DFT results

Cd(OH)Cl (P3m1); r²SCAN+rVV10; volume per atom 15 Å³ per atom; vs experimental value: Cd(OH)Cl (P63mc): volume 14.87 Å³/atom (diffraction)